{"formula": "Ir₂InB₂", "sg": "I4/mmm, #139", "case": "(101) surface plane", "xc": "r2SCAN", "E_surf [J/m^2]": 1.5}
{"formula": "Ca₅Si₂Bi", "sg": "I4/mcm, #140", "xc": "r2SCAN", "remark": "the magnetic order is undecided", "maximum atomic magnetic moment μ_max [Bohr magnetons]": 0.05, "magnetization [T]": 0.05, "abs(P(E_F)) [%]": 23}
{"formula": "spinel ZnGa₂O₄", "sg": "Fd-3m, #227", "xc": "PBEsol, Reuss's bound at 300 K", "B_R (300 K, PBEsol) [GPa]": 179.6, "observed": "bulk modulus = 233 GPa (spinel)"}
{"formula": "LaCuAsO", "sg": "P4/nmm, #129", "xc": "Boltzmann equation in r2SCAN", "remark": "without scattering by electrons; metallic, and in good metals electrons carry most of the heat; the lattice part leaves out scattering by electrons, so may be too high", "ratio of κ_L in the most conductive direction to that in the least conductive at room temperature (Boltzmann transport, r²SCAN)": 3.71, "lowest principal lattice thermal conductivity at room temperature from the phonon Boltzmann equation with r2SCAN force constants [W m⁻¹ K⁻¹]": 1.37, "mean κ_lat at room temperature obtained by solving the phonon Boltzmann equation with r2SCAN force constants [W m⁻¹ K⁻¹]": 3.85}
{"formula": "GdPdSi₃", "sg": "P2/m, #10", "case": "(11-2) surface plane", "xc": "r2SCAN+rVV10", "vacuum work function [eV]": 4.2}
{"formula": "Pd₃SnH", "sg": "Pm-3m, #221", "xc": "Eliashberg theory (on r2SCAN's linear response, with PBEsol's spin-orbit correction)", "clean-limit coherence length (r2SCAN, with any SOC correction) [nm]": 123, "λ_ep⟨(ħω)²⟩ in r²SCAN, including any correction for spin–orbit coupling [meV²]": 435, "Allen–Dynes logarithmic average frequency [meV]": 12.4}
{"formula": "HgTl₅Te₂", "sg": "Pbam, #55", "xc": "r2SCAN", "E_form [eV/atom]": -0.2}
{"formula": "CaYZn₁₀", "sg": "Pmmm, #47", "xc": "r2SCAN", "density [g/cm³]": 6.46, "formation energy with respect to competing phases [meV per atom]": -5, "atomisation energy per atom [eV/atom]": 2.05, "density of states at the Fermi level [per eV per atom]": 0.30}
{"formula": "(C₂H₇ON₄)(C₂N₃)", "sg": "C2/c, #15", "xc": "r2SCAN+rVV10", "atomic volume [Å3/atom]": 9, "observed": "volume = 9.76 Å³/atom (130 K, diffraction)"}
{"formula": "Sc₂Ni₂In", "sg": "P4/mbm, #127", "xc": "isotropic Eliashberg theory in PBEsol", "superconducting transition temperature from isotropic Eliashberg theory [K]": 0.0}
{"formula": "Ti₄CrTe₂", "sg": "I4/mcm, #140", "xc": "r2SCAN", "atomic volume [Å3/atom]": 19}
{"formula": "epsilon-FeSi", "xc": "r2SCAN", "remark": "the magnetic order is undecided", "maximum atomic magnetic moment μ_max [Bohr magnetons]": 1.50, "magnetization [T]": 0.00, "abs(P(E_F)) [%]": 0.00, "E(lowest non-FM order) − E(FM) [meV per magnetic atom]": -3, "observed": "FeSi (phase not stated): saturation moment per atom = 0.1 μB (5 K, disordered alloy, per Fe atom, magnetisation measurements)"}